Calculations on LiIrTe2 [P63/mmc] with DFT (r2SCAN) yield a density of 7.715 g/cm³, a mean distance to the nearest neighbour of 2.803 Å, a lattice constant a of 4.000 Å, a lattice constant c of 14.11 Å and a mean distance from the Li site to its 6 nearest neighbours of 3.166 Å. With DFT (PBEsol), we obtain for Ta4ZrNb [P2/m, no. 10] a density of 13.76 g/cm³, a mean distance to the nearest neighbour of 2.842 Å, a mean distance from Nb to its 8 nearest neighbours of 2.906 Å and a mean distance from Zr to its 8 nearest neighbours of 2.906 Å. Calculations on LaIrGe [P-6m2, no. 187] with DFT (r2SCAN) yield a density of 9.883 g/cm³, a mean distance to the nearest neighbour of 2.732 Å, a lattice constant a of 4.266 Å, a lattice constant c of 4.305 Å and a mean distance from the Ir site to its 3 nearest neighbours of 2.463 Å. With DFT (r2SCAN), we obtain for B5P3NSb [R3m] a density of 3.965 g/cm³, a mean distance to the nearest neighbour of 1.885 Å, a lattice constant a of 3.224 Å, a lattice constant c of 39.45 Å and a mean distance from the N site to its 4 nearest neighbours of 1.839 Å. With DFT (r2SCAN), we obtain for CuRhPt2Al4 [P4mm, no. 99] a density of 10.01 g/cm³, a mean distance to the nearest neighbour of 2.609 Å, a lattice constant a of 3.072 Å, a lattice constant c of 11.68 Å and a mean distance from the Cu site to its 8 nearest neighbours of 2.597 Å. With DFT (r2SCAN), we obtain for ordered HfSiSe0.5S0.5 [P4mm, no. 99] a density of 8.338 g/cm³, a mean distance to the nearest neighbour of 2.640 Å, a lattice constant a of 3.567 Å, a lattice constant c of 8.205 Å and a mean distance from the Si site to its 8 nearest neighbours of 2.649 Å. Calculations on Ti2Ge [I4/mcm, no. 140] with DFT (r2SCAN) yield a density of 5.772 g/cm³, a mean distance to the nearest neighbour of 2.616 Å, a lattice constant a of 6.178 Å, a lattice constant c of 5.076 Å and a mean distance from the Ti site to its 15 nearest neighbours of 3.023 Å. Calculations on Sc3CuGaAl2Ge2 [Amm2] with DFT (r2SCAN) yield a density of 5.029 g/cm³, a mean distance to the nearest neighbour of 2.605 Å, a lattice constant a of 3.935 Å, a lattice constant b of 11.56 Å, a lattice constant c of 6.783 Å and a mean distance from the Cu site to its 9 nearest neighbours of 2.591 Å. In experiments on CdTl2SiSe4 (I-42m), a = 8.02, c = 6.646 Å (polycrystal, powder X-ray diffraction). Calculations on CdTl2SiSe4 [I-42m, no. 121] with hybrid DFT (HSE06) yield a density of 6.435 g/cm³, a mean distance to the nearest neighbour of 2.612 Å, a lattice constant a of 8.144 Å, a lattice constant c of 6.731 Å and a mean distance from the Cd site to its 4 nearest neighbours of 2.687 Å. When unstrained BaTe (Fm-3m) is measured, the density is 5.13 g/cm³ (298 K). With DFT (r2SCAN), we obtain for BaTe [Pm-3m, no. 221] (-0.5% biaxial strain in the (001) plane) a density of 5.816 g/cm³, a mean distance to the nearest neighbour of 3.663 Å, a shortest distance from Te to its first shell of neighbours of 3.663 Å, a longest distance from Te to its first shell of neighbours of 3.663 Å and a strain normal to the (001) plane of 0.103 %. Calculations on MgYPdGa [F-43m, no. 216] with DFT (r2SCAN) yield a density of 6.163 g/cm³, a mean distance to the nearest neighbour of 2.936 Å, a lattice constant a of 6.781 Å and a mean distance from the Pd site to its 8 nearest neighbours of 2.936 Å. Calculations on Hg2SiTe4 [I-42m] with DFT (r2SCAN) yield a density of 6.429 g/cm³, a mean distance to the nearest neighbour of 2.620 Å, a lattice constant a of 6.513 Å, a lattice constant c of 11.44 Å and a mean distance from the Hg site to its 4 nearest neighbours of 2.850 Å. Calculations on LaSc2InN [P4/mmm, no. 123] with DFT (r2SCAN) yield a density of 5.608 g/cm³, a mean distance to the nearest neighbour of 2.530 Å, a lattice constant a of 4.595 Å, a lattice constant c of 5.015 Å and a mean distance from the La site to its 2 nearest neighbours of 2.507 Å. Calculations on Mg2ScWS3O3 [P1, no. 1] with DFT (r2SCAN) yield a density of 4.434 g/cm³, a mean distance to the nearest neighbour of 2.081 Å, a lattice constant a of 5.676 Å, a lattice constant b of 5.763 Å, a lattice constant c of 6.122 Å and a mean distance from O to its 4 nearest neighbours of 2.217 Å. Calculations on Ba3PtAu2As3 [R32] with DFT (r2SCAN) yield a density of 8.331 g/cm³, a mean distance to the nearest neighbour of 2.843 Å, a lattice constant a of 7.734 Å, a lattice constant c of 14.15 Å, a mean distance from Au to its 3 nearest neighbours of 2.615 Å and a mean distance from Pt to its 3 nearest neighbours of 2.505 Å. Calculations on BaCuZnSn [R3m, no. 160] with DFT (r2SCAN) yield a density of 6.131 g/cm³, a mean distance to the nearest neighbour of 2.818 Å, a lattice constant a of 4.508 Å, a lattice constant c of 17.77 Å and a mean distance from the Sn site to its 6 nearest neighbours of 2.708 Å. Calculations on Mg2La2Pd [I4/mmm] with DFT (r2SCAN) yield a density of 5.260 g/cm³, a mean distance to the nearest neighbour of 3.110 Å, a lattice constant a of 3.675 Å, a lattice constant c of 20.24 Å and a mean distance from the La site to its 13 nearest neighbours of 3.472 Å. With DFT (r2SCAN), we obtain for Cu2TlAlS4 [I-42m, no. 121] a density of 5.003 g/cm³, a mean distance to the nearest neighbour of 2.318 Å, a lattice constant a of 5.489 Å, a lattice constant c of 10.72 Å and a mean distance from the Tl site to its 4 nearest neighbours of 2.580 Å. With DFT (r2SCAN), we obtain for Si6SnC2Ge3 [Fmm2] a density of 3.931 g/cm³, a mean distance to the nearest neighbour of 2.076 Å, a lattice constant a of 9.133 Å, a lattice constant b of 11.16 Å, a lattice constant c of 8.769 Å and a mean distance from C to its 4 nearest neighbours of 1.977 Å. Experimentally, RuSbAs (loellingite, Pnnm) has a density of 8.45 g/cm³ (298 K). Calculations on RuSbAs [P21/c] with DFT (r2SCAN) yield a density of 8.297 g/cm³, a mean distance to the nearest neighbour of 2.484 Å, a lattice constant a of 6.374 Å, a lattice constant b of 6.350 Å, a lattice constant c of 6.395 Å and a β of the conventional cell of 112.9 °. Calculations on Hg4SnS4Te [R3m] with DFT (r2SCAN) yield a density of 8.500 g/cm³, a mean distance to the nearest neighbour of 2.763 Å, a lattice constant a of 4.028 Å and a mean distance from the Hg site to its 6 nearest neighbours of 2.840 Å. Calculations on TiV2MoN4 [P3m1] with DFT (PBEsol) yield a density of 6.948 g/cm³, a mean distance to the nearest neighbour of 2.074 Å, a lattice constant a of 2.779 Å, a lattice constant c of 10.78 Å and a mean distance from the V site to its 6 nearest neighbours of 2.056 Å. Calculations on CoNi3Si8 [Pm-3m, no. 221] (-0.75% uniaxial strain along [110]) with DFT (r2SCAN) yield a density of 4.996 g/cm³, a mean distance to the nearest neighbour of 2.302 Å, a shortest distance from Si to its first shell of neighbours of 2.295 Å, a longest distance from Si to its first shell of neighbours of 2.324 Å and a mean transverse strain of 0.228 %. With DFT (r2SCAN), we obtain for TaRu5 [Cmmm, no. 65] a density of 13.32 g/cm³, a mean distance to the nearest neighbour of 2.639 Å, a lattice constant a of 3.829 Å, a lattice constant b of 11.75 Å, a lattice constant c of 3.805 Å and a mean distance from the Ru site to its 12 nearest neighbours of 2.715 Å.